First-principles data

When the (010) surface of Y3Sc2InN6 (Cmmm) (14.2 Å film) is calculated with hybrid DFT (HSE06), the calculated energy gap is 1.4 eV.
When HfTiNbSi6 (Cm) is calculated with DFT (r2SCAN), the near-Fermi-level density of states (DOS, window half-width ≈ 0.4 eV) is 0.526 states/eV per atom.
When tetragonal BeTl₂GeTe₄ (I4̄2m) is calculated with PET-OMat-S (machine-learned potential), the arithmetic mean of the Voigt and Reuss shear moduli is 11.23 GPa, the isotropic Young's modulus in the Voigt–Reuss–Hill (VRH) scheme is 28.96 GPa, the c11 is 34.15 GPa, the c12 is 14.28 GPa, the c13 is 13.11 GPa and the c33 is 63.28 GPa.
When orthorhombic Se (Cmcm) is calculated with hybrid DFT (HSE06), the near-Fermi-level density of states (DOS, window half-width ≈ 0.2 eV) is 0.191 states/eV per atom.
When La3Rh2Ag2Ge4 (Immm) is calculated with hybrid DFT (HSE06), the near-Fermi-level density of states (DOS, window half-width ≈ 0.4 eV) is 0.441 states/eV per atom.
When tetragonal K₂UO₄ (potassium uranium oxide) (I4/mmm) is calculated with DFT (r2SCAN), the atomic volume is 18 Å3/atom. In experiments on it, the volume is 17.62 Å³/atom (diffraction).
We ran DFT (r2SCAN) on the Ge_{Si}⁰ defect (site 1 of 5) in triclinic Sn₂Si₅Ge₇ (P1) (28-atom cell, chemical potentials of the pure elements) and found that its ΔE_f is 0.0 eV.
When the (110) facet of orthorhombic V₃AsN (Cmcm) (8.8-Å-thick slab) is calculated with optB88-vdW, the work function is 4.0 eV.
We ran HISS on the Li_{Pd} defect in cubic intermetallic ErPdCu₄ (F4̄3m) (1 in every 4 substituted) and found that its near-Fermi-level density of states (DOS, window half-width ≈ 0.4 eV) is 0.371 states/eV per atom, its spin polarisation of the electronic states near the Fermi level is 6.03 %, its total spin moment per cell is 14.34 μ_B and its largest local magnetic moment (spin contribution) is 3.112 μ_B.
We ran SevenNet-0 (machine-learned potential) on the V_{Al}⁰ defect (next to 1 As and 3 Sb) in monoclinic In₃Al₃As₂Sb₄ (Cm) (36-atom cell, chemical potentials of the pure elements) and found that its ΔE_f is 1.1 eV.
When the (001) facet of cubic intermetallic TaSn (P2₁3) (13.5-Å-thick slab) is calculated with hybrid DFT (HSE06) (remark: doubtful: it includes the strain energy of another functional's geometry), the surface energy σ is 1.5 J/m2.
When Si substituting for Sn in ZrRu2Sn (Fm-3m) (1 in 8) is calculated with rev-vdW-DF2, the substitution energy E_sub is -0.7 eV.
When the Co_{Ge} defect in hexagonal Y₅Ge₃ (yttrium germanide) (P6₃/mcm) (Co doping level: 16.7%) is calculated with hybrid DFT (HSE06), the near-Fermi-level density of states (DOS, window half-width ≈ 0.4 eV) is 0.456 states/eV per atom.
We ran DFT-PBEsol on a neutral C vacancy (site 4 of 7) in Sn2Si6C7Ge (Cm) (32-atom cell) and found that its near-Fermi-level density of states (DOS, window half-width ≈ 0.4 eV) is 0.125 states/eV per atom.
We ran DFT-PBEsol on the (001) facet of monoclinic Pt₃Ge₂Si₂ (C2/m) (14.9-Å-thick slab) and found that its near-Fermi-level density of states (DOS, window half-width ≈ 0.2 eV) is 0.394 states/eV per atom.
We ran DFT-PBEsol on a neutral As-on-Te antisite (site 2 of 2) in La8AsP3Te4 (R-3m) (32-atom cell, from the pure elements) and found that its ΔE_f is 0.5 eV.
When the (010) facet of orthorhombic intermetallic RuCo₄Ni (Amm2) (3.8-Å-thick slab) is calculated with DFT (r2SCAN), the calculated energy gap is 0.0 eV.
We ran PET-OMat-S (machine-learned potential) on the (112̄0) facet of hexagonal Ni₃C (nickel carbide) (P6₃22) (6.8-Å-thick slab) and found that its surface energy σ is 2.3 J/m2.
We ran TM on tetragonal Mg₃Ge₂ (magnesium germanide) (P4₃2₁2) and found that its calculated energy gap is 0.0 eV.
When the (100) surface of BaAu3Ge (I4mm) (11.9 Å film) is calculated with DFT-PBEsol, the work function is 3.8 eV.
When the (0001) facet of rhombohedral intermetallic Nb₂Co₃Zn₂ (R3̄m) (12.6-Å-thick slab) is calculated with PET-OMat-S (machine-learned potential), the surface energy σ is 1.0 J/m2.
We ran PET-OMat-S (machine-learned potential) on monoclinic Ag₂Al₂Se₃S (C2) and found that its arithmetic mean of the Voigt and Reuss shear moduli is 17.98 GPa, its isotropic Young's modulus in the Voigt–Reuss–Hill (VRH) scheme is 48.55 GPa, its largest normal-mode wavenumber at the simulation cell's Brillouin-zone center is 397.2 1/cm, its excess enthalpy over a mechanical mixture of I4̄2d AgAlS₂ and I4̄2d AgAlSe₂ is 2.877 meV atom⁻¹, its VRH Poisson's ratio is 0.350 and its longitudinal sound velocity v_l (polycrystalline) is 4.111 km/s.
When the (112̄0) facet of rhombohedral NaAcPo₂ (R3̄m) (12.0-Å-thick slab) is calculated with DFT (r2SCAN), the calculated energy gap is 1.4 eV.
When the V_{Hg}⁰ defect (site 7 of 7) in monoclinic Hg₇Se₂Te₅ (Cm) (periodic cell with 42 atoms) is calculated with DFT (LDA), the calculated E_LUMO − E_HOMO is 0.000 eV.